We ran GFN1-xTB (tight binding) on trigonal Ti₆O in P3̄1m (-2% uniaxial strain along [11-20]) and found that its V/N is 15.7 Å^3/atom. As measured, unstrained Ti6O (P-31m) has a volume of 15.43 Å³/atom (diffraction).
When monoclinic Pb₆S₅ in C2/m is calculated with HSE, the V/N is 27.8 Å^3/atom.
When Ba3Mg2As4 in C2/m (at 4.5 GPa) is calculated with PET-OMAD-S+D3(BJ) (machine-learned potential), the V/N is 25.2 Å^3/atom.
We ran GGA-PBEsol on monoclinic SnTiS₂Te₂ in C2 and found that its V/N is 32.7 Å^3/atom.
We ran SevenNet-l3i5 (machine-learned potential) on trigonal Pt₂RhGe₂ in P3̄m1 and found that its V/N is 16.5 Å^3/atom.
When orthorhombic AlInPAs in Pmm2 (-1.2% biaxial strain in the (010) plane) is calculated with MACE-MPA-0+D3(BJ) (machine-learned potential), the V/N is 23.7 Å^3/atom.
We ran r2SCAN-L on trigonal AlB₅N₆ in P3m1 (at 10 GPa) and found that its V/N is 6.5 Å^3/atom.
When orthorhombic PdNb in Pmma is calculated with HSE, the V/N is 16.0 Å^3/atom.
When V3In in Pm-3n is calculated with MACE-MPA-0 (machine-learned potential), the V/N is 15.3 Å^3/atom.
When tetragonal SnAu in I4/mmm is calculated with r²SCAN, the V/N is 23.0 Å^3/atom. Experimentally, SnAu (P63/mmc) has a volume of 22.35 Å³/atom (diffraction).
We ran SevenNet-0+D3(BJ) (machine-learned potential) on monoclinic SiSSe in C2/m and found that its V/N is 25.2 Å^3/atom.
We ran r2SCAN+SOC on tetragonal ZnSc₂Ta₃ in P4/mmm and found that its V/N is 18.7 Å^3/atom.
We ran HISS on tetragonal In₂La₄Ca₂SO in I4/mmm and found that its V/N is 28.6 Å^3/atom.
When monoclinic LuSbO₄ in P2₁/c is calculated with MACE-MPA-0 (machine-learned potential), the V/N is 12.9 Å^3/atom.
When rhombohedral Zn₃Cd₂Se₂Te₃ in R3m is calculated with PBEsol+U, the V/N is 27.8 Å^3/atom.
When orthorhombic AuNaS₂ in Pmmm is calculated with PET-OMat-S (machine-learned potential), the V/N is 23.5 Å^3/atom.